DFT results

Ag2TaAsO6 [P-1, No. 2] by GGA-PBEsol -> volume per atom 14.4 A^3/atom
ordered YP0.25Sb0.75 [Cmmm, No. 65] by DFT-LDA -> volume per atom 26.1 A^3/atom
Ca2Si3O8 [C2/m, No. 12] by SevenNet-0 (machine-learned potential) -> volume per atom 10.7 A^3/atom
CuSiO3 [Pmma], -0.5% biaxial strain in the (001) plane by SevenNet-0+D3(BJ) (machine-learned potential) (remark: not the ground state) -> volume per atom 11.3 A^3/atom [measured: unstrained CuSiO3 (R-3): volume = 15.50 Å³/atom (diffraction)]
RbNa2CuO2 [I4/mmm] by WC -> volume per atom 16.9 A^3/atom
ordered Pd2Si0.25Ge0.75 [I4mm, No. 107] by GGA-PBEsol -> volume per atom 14.9 A^3/atom
RbSrBi [P4/nmm, No. 129] by r²SCAN -> volume per atom 48.1 A^3/atom
Y3Sc2InN6 [P4/mmm] by GGA-PBEsol -> volume per atom 13.1 A^3/atom
Na2CdTe2 [P3m1] by PET-OMAD-S (machine-learned potential) -> volume per atom 30.0 A^3/atom
TaIrRhZn [I-4m2, No. 119] by r²SCAN -> volume per atom 14.7 A^3/atom
BiSeCl [Pmmn, No. 59] by rVV10 -> volume per atom 30.6 A^3/atom
LiC [Immm, No. 71] by HSE -> volume per atom 11.6 A^3/atom [measured: volume = 11.99 Å³/atom (diffraction)]
Hf3Rh3Ni2B [P-62m, No. 189] by HSE -> volume per atom 14.1 A^3/atom
La4CS2 [Cmmm, No. 65] by SevenNet-l3i5 (machine-learned potential) -> volume per atom 28.1 A^3/atom
RbPBr6 [C2/m, No. 12] by DFT-LDA (remark: doubtful: it relaxed to a cell whose proportions differ from the given one's by over 8%) -> volume per atom 30.5 A^3/atom
NaAg2ScCl6 [R3] by GGA-PBEsol -> volume per atom 23.2 A^3/atom
Y3Sb2Se [P-3m1] by TM -> volume per atom 27.2 A^3/atom
Na4Ag2BrCl5 [Cmmm] by mBEEF -> volume per atom 22.8 A^3/atom
Cd2ZnS3 [P63mc, No. 186] by Stillinger-Weber (force field) -> volume per atom 23.0 A^3/atom
Pt2CdAl [P4/mmm, No. 123] by MACE-MPA-0 (machine-learned potential) -> volume per atom 16.1 A^3/atom
Pb2SnSe3 [Imm2] by optB86b-vdW -> volume per atom 28.5 A^3/atom
Rb4HI3 [Pm-3m, No. 221] by DFT-LDA -> volume per atom 42.5 A^3/atom
LaAl2Si2 [P-3m1, No. 164] by PET-MAD-S 1.6 (machine-learned potential) -> volume per atom 21.9 A^3/atom
PbSn4SeTe4 [I4mm, No. 107] by optB88-vdW -> volume per atom 34.3 A^3/atom
MgIr2ZnGa2 [P-3m1, No. 164] by r²SCAN -> volume per atom 14.4 A^3/atom
HfInN2 [P4/mmm] by GGA-PBEsol -> volume per atom 12.2 A^3/atom
ordered In0.5Ga0.5As [Cm, No. 8] by SCAN+rVV10 -> volume per atom 25.1 A^3/atom
RuSn2 [I4/mcm] by TM -> volume per atom 19.2 A^3/atom [measured: volume = 19.37 Å³/atom (diffraction)]
Ba2Li3Ge [R-3m] by r²SCAN (remark: doubtful: it relaxed to a cell whose proportions differ from the given one's by over 8%) -> volume per atom 29.8 A^3/atom
Cs2N3I [P4/mbm, No. 127] by SevenNet-l3i5 (machine-learned potential) -> volume per atom 31.7 A^3/atom
TaPt2 [Cmcm] by r²SCAN -> volume per atom 16.1 A^3/atom [measured: volume = 15.90 Å³/atom (diffraction)]
BaSrTiNbO6 [F-43m, No. 216] by SCAN -> volume per atom 13.0 A^3/atom